First-principles data

According to DFT (PBEsol), cubic sodium antimonide (Fm$\bar{3}$m) has a lowest optical phonon at the zone centre (negative if imaginary) of 87.21 cm⁻¹.
According to DFT (PBEsol), rhombohedral Zn$_{5}$SSe$_{2}$Te$_{2}$ (R3m) (remark: without LO-TO splitting) has a highest zone-center phonon of 312 cm⁻¹.
At the r2SCAN+SOC level, SrSnF6 (Fm-3m) (remark: doubtful) shows a hole mass (harmonic mean over directions) of 6.163 m_e.
At the DFT (PBEsol) level, hexagonal WNiGa (P$\bar{6}$2m) shows a bulk modulus of 232 GPa.
According to HSE06 hybrid DFT, monoclinic Cd$_{3}$ZnS$_{3}$Te (Pm) (-1% biaxial strain in the (010) plane) has a calculated band gap of 1.80 eV.
According to DFT-LDA, cubic PdV (Pm$\bar{3}$m) has a formation energy of 0.09 eV per atom.
At the SevenNet-l3i5 (machine-learned potential) level, triclinic MgBeCu$_{2}$F$_{8}$ (P$\bar{1}$) shows an elastic Debye temperature of 446.7 K.
Measurements on KPF6 (Pa-3) find a volume of 14.32 Å³/atom (diffraction). According to MS-B86bl, KPF6 (R-3) (remark: doubtful) has a volume of 15.6 Å³ per atom.
According to HSE06 hybrid DFT, Rb2TiBr6 (I4/m) has a calculated band gap of 2.65 eV.
According to r2SCAN meta-GGA, zircon-type lutetium orthovanadate (I4$_{1}$/amd) (+1.2% uniaxial strain along [001]) has a lowest optical phonon at the zone centre (negative if imaginary) of 99.76 cm⁻¹, a mean electronic relative permittivity of 4.146, a long-wavelength refractive index (mean over directions) of 2.036 and a birefringence (extraordinary less ordinary index) of 0.178.
At the PET-OMAD-S (machine-learned potential) level, trigonal Ta$_{4}$Nb$_{2}$C$_{3}$ (P3m1) shows a volume of 13.7 Å³ per atom.
According to r2SCAN meta-GGA, tetragonal Mg$_{2}$SeS (P4/nmm) (2 + 2 superlattice) has a mean lattice thermal conductivity at 300 K of 7.151 W/(m K), a lattice thermal conductivity across the c axis at 300 K of 7.814 W/(m K), a lattice thermal conductivity along the c axis at 300 K of 5.824 W/(m K) and a mean lattice thermal conductivity at 300 K with a single isotope of each element of 7.315 W/(m K).
According to HSE06 hybrid DFT, trigonal LaCuS$_{2}$ (P3m1) (+2.25% shear strain between [0001] and [1-100]) has a calculated smallest direct gap of 2.996 eV, an energy relative to the unstrained cell of 0.708 meV/atom and a shear stress of 0.440 GPa.
According to r2SCAN meta-GGA, kotulskite (PdTe) (P63/mmc) (+2.4% uniaxial strain along [1-100], other dimensions held) has a mean distance to the nearest neighbour of 2.821 Å, a shortest distance from Pd to its first shell of neighbours of 2.821 Å and a longest distance from Pd to its first shell of neighbours of 2.868 Å.
According to HSE06 hybrid DFT, orthorhombic K$_{3}$F$_{2}$Br (Immm) (+4.5% uniaxial strain along [100]) (remark: without LO-TO splitting) has a highest zone-center phonon of 216 cm⁻¹.
According to DFT (PBEsol), tetragonal YScIn$_{2}$N$_{4}$ (P4mm) (-3% uniaxial strain along [001]) has a calculated smallest direct gap of 0.606 eV.